compound & symmetry & measured & theory & result \\
\hline
IrCuNi2Al4 & R-3m & - & DFT (r2SCAN) & elastic constant C33 355.3 GPa; elastic constant C44 75.33 GPa; νH 0.290; longitudinal wave velocity of the polycrystalline aggregate 6.119 km/s; S-wave velocity of the polycrystalline material 3.330 km/s; ΘD (elastic) 476.4 K \\
NbSrNO₂ & Ima2, #46 & NbSrNO2 (alloy, I4/mcm): band gap = 1.9 eV (optical absorption edge) & PBEsol+DMFT & computed band gap 2.12 eV \\